Computed values

Compound; Space group; Case; Theory; Remark; Result; measured
GeSi3C3Sn; P3m1; at 6 GPa; LDA (VWN); -; density of states within about 0.2 eV of the Fermi level 0.234 states/eV per atom; -
tetragonal Hg3S2Te; No. 119; -; r²SCAN+D3(BJ); -; formation energy -0.21 eV/atom; -
Cd5ZnS6; C2/m; -; DFT (r2SCAN); -; "density 5.701 g/cm³; mean distance to the nearest neighbour 2.585 Å; lattice constant a 19.88 Å; lattice constant b 3.840 Å; lattice constant c 6.622 Å; β of the conventional cell 109.1 °"; -
monoclinic ordered GeS0.25Se0.5Te0.25; No. 6; +4.5% uniaxial strain along [001]; DFT-LDA; -; theoretical band gap 0.47 eV; -
MnO2; Pnnm; -; LAK; -; magnetic moment 0.00 μB/atom; -
monoclinic MgSnO2; No. 11; -; r²SCAN+D3(BJ); -; theoretical band gap 2.07 eV; -
monoclinic TlV7O12; No. 12; -; PBE+U; -; magnetic moment 0.60 μB/atom; -
orthorhombic CdHg2STe2; No. 44; -; TASK; -; electron effective mass 0.05 m_e; -
β-silicon nitride; No. 176; +1% uniaxial strain along [11-20]; DFT (PBE); -; "energy relative to the unstrained cell 1.022 meV/atom; uniaxial stress, positive in tension 3.140 GPa"; -
InScO3; R32; -; SevenNet-l3i5 (machine-learned potential); without LO-TO splitting; highest zone-center phonon 588 cm-1; -
trigonal ordered In0.75Ga0.25Se0.75S0.25; No. 156; -; PBE+D3(BJ); -; hole mass (harmonic mean over directions) 0.168 m_e; -
trigonal ZrTi2S3Se3; No. 156; +3% uniaxial strain along [1-100]; rev-vdW-DF2; -; "energy relative to the unstrained cell 5.393 meV/atom; uniaxial stress, positive in tension 2.938 GPa"; -
tetragonal Sn2LaRbO6; No. 123; -; r²SCAN+D3(BJ); doubtful; hole mass (harmonic mean over directions) 1.882 m_e; -
monoclinic WNbS4; No. 8; -; r²SCAN+D3(BJ); -; density of states within about 0.2 eV of the Fermi level 0.408 states/eV per atom; -
orthorhombic CdBa2As2; No. 36; -; DFT (PBEsol); -; "lattice constant a 4.555 Å; lattice constant b 17.18 Å; lattice constant c 8.032 Å; density 5.674 g/cm³; mean distance to the nearest neighbour 2.928 Å"; a = 4.592, b = 17.405, c = 8.053 Å (150 K, diffraction, on the paper's own axes)
4H-silicon carbide; -; -0.8% biaxial strain in the (0001) plane; DFT (PBEsol); -; strain normal to the (0001) plane 0.171 %; -